Simulation summary

We ran optPBE-vdW on Sn2ZrS4Se2 (P3m1) and found that its volume is 25.1 Å³/atom. We ran r2SCAN on Cs5H3F2 (C2/m) (+1.2% biaxial strain in the (001) plane) and found that its volume is 30.3 Å³/atom. When RaCaSeTe (R3m) is calculated with PBEsol, the volume is 34.5 Å³/atom. We ran PET-OMAD-S (machine-learned potential) on ScInS2 (P63/mmc) and found that its volume is 21.4 Å³/atom. When PtSSe (P2/m) is calculated with HSE06+D3(BJ) (remark: doubtful: it relaxed to a cell whose proportions differ from the given one's by over 8%), the volume is 18.2 Å³/atom. We ran SevenNet-l3i5 (machine-learned potential) on WNb5C6 (P-6m2) and found that its volume is 11.6 Å³/atom. We ran HSE06+D3(BJ) on BiSb3S2Te4 (R3m) and found that its volume is 28.0 Å³/atom. When ordered K0.5Na0.5NbO3 (Pm) is calculated with SevenNet-0 (machine-learned potential) (remark: doubtful), the volume is 13.4 Å³/atom. When Au3BiSe4 (C2/m) is calculated with OFR2, the volume is 22.8 Å³/atom. When Sc6As2PSe3 (C2/m) (+1.2% uniaxial strain along [100]) is calculated with PET-OMat-S (machine-learned potential), the volume is 20.4 Å³/atom. We ran HSE06 on LaAlSeS (Pm) (-0.8% biaxial strain in the (001) plane) and found that its volume is 23.4 Å³/atom. When Ge2N2O (Cmc21) is calculated with PET-OMat-S (machine-learned potential), the volume is 14.3 Å³/atom. In experiments on it, the volume is 13.68 Å³/atom (diffraction).